formula, symmetry, case, expt., functional, remark, result
B27 TiSi, -, -, -, PBE, -, density of states within about 0.2 eV of the Fermi level 0.314 states/eV per atom
ordered Zr0.25Ti0.75O2, "Cm, monoclinic", at 20 GPa, -, PBEsol, -, hole mass (harmonic mean over directions) 0.846 m_e
Ta2Hf3, "P3m1, trigonal", -, -, PET-OMAD-S (machine-learned potential), -, energy of formation 0.17 eV per atom
CaH2, Fm-3m, -, "CaH2 (Pnma): volume = 12.23 Å³/atom (293 K, diffraction)", PBEsol, -, volume 12.9 Å³ per atom
Ni3CoSi8, "Cmmm, orthorhombic", "+1% biaxial strain in the (001) plane, other dimensions held", -, MACE-MPA-0 (machine-learned potential), -, "energy relative to the unstrained cell 3.134 meV/atom; mean in-plane stress, positive in tension 3.627 GPa"
Ni9V3La2As7, "P-6, hexagonal", -, -, PBE, -, lattice constant a 9.532 Å; lattice constant c 3.897 Å
ordered Sn0.25Ge0.75Se, "Cm, monoclinic", -, -, r2SCAN, doubtful: it includes the strain energy of another functional's geometry, energy of formation -0.21 eV per atom
ordered RuGe0.5Si0.5, "P2_1/m, monoclinic", -, -, MACE-MPA-0 (machine-learned potential), -, lowest optical phonon at the zone centre (negative if imaginary) 110.2 cm⁻¹
Hf2LaKO6, "Pmm2, orthorhombic", -, -, PBE, -, density 7.425 g/cm³; mean distance to the nearest neighbour 2.191 Å; lattice constant a 4.111 Å; lattice constant b 8.297 Å; lattice constant c 4.138 Å; mean distance from the La site to its 4 nearest neighbours 2.590 Å
P2O3, "P4_2/mcm, tetragonal", -, -, r2SCAN, -, density of states within about 0.2 eV of the Fermi level 0.168 states/eV per atom
Al12NiFe, "Amm2, orthorhombic", -, -, PBE, -, volume 15.2 Å³ per atom
ZnNaO4, "P2/m, monoclinic", "+1.5% uniaxial strain along [010], other dimensions held", -, PBEsol, -, mean distance to the nearest neighbour 1.673 Å; shortest distance from Zn to its first shell of neighbours 2.101 Å; longest distance from Zn to its first shell of neighbours 2.104 Å
WTaCN, "R3m, rhombohedral", +3% uniaxial strain along [0001], -, PBEsol, -, "density of states within about 0.2 eV of the Fermi level 0.301 states/eV per atom; mean Fermi velocity 6.743 10⁵ m/s; energy relative to the unstrained cell 8.996 meV/atom; uniaxial stress, positive in tension 8.956 GPa"
PtTiSe4, "P2/m, monoclinic", -, -, optB88-vdW, doubtful, density of states within about 0.2 eV of the Fermi level 0.251 states/eV per atom
ZrCo2Si6, "P-3m1, trigonal", +2% biaxial strain in the (11-20) plane, -, TPSS, -, calculated band gap 0.00 eV
TaHfSSe3, "P3m1, trigonal", -, -, LDA, -, calculated band gap 0.00 eV
GeSb2S4, -, 2D sheet, -, PBE, -, mean distance to the nearest neighbour 2.660 Å; height between the outermost atoms 10.12 Å; lattice constant a 3.862 Å; mean distance from the S site to its first shell of neighbours 2.811 Å
PbAg2Te3, "Cc, monoclinic", -, -, LDA, doubtful: it includes the strain energy of another functional's geometry, energy of formation 0.03 eV per atom
ordered Cd0.5Zn0.5Se0.5S0.5, "Pmm2, orthorhombic", -1% biaxial strain in the (001) plane, "Cd0.5Zn0.5Se0.5S0.5 (wurtzite, P63mc): band gap = 2.45 eV (film, 300 K, optical transmission)", PBE0+D4, -, calculated smallest direct gap 2.538 eV
Si3Ge, P-4m2, -, -, PBEsol, -, lowest optical phonon at the zone centre (negative if imaginary) 116.4 cm⁻¹
ordered TiS0.75Se0.75Te0.5, "Pm, monoclinic", -, -, PBE+D3(BJ), -, density 5.074 g/cm³; mean distance to the nearest neighbour 2.510 Å; lattice constant a 5.914 Å; lattice constant b 3.434 Å; lattice constant c 12.56 Å; β of the conventional cell 90.11 °
GaSb, -, -, "band gap = 0.72 eV (zinc blende, 300 K, optical absorption)", PBE+D4, -, calculated band gap 0.00 eV
WSSe, "P-6m2, hexagonal", +3% biaxial strain in the (0001) plane, -, GFN1-xTB (tight binding), -, volume 18.8 Å³ per atom
BiSbSTe2, "R3m, rhombohedral", -, -, PBE+D3(BJ), -, energy of formation -0.21 eV per atom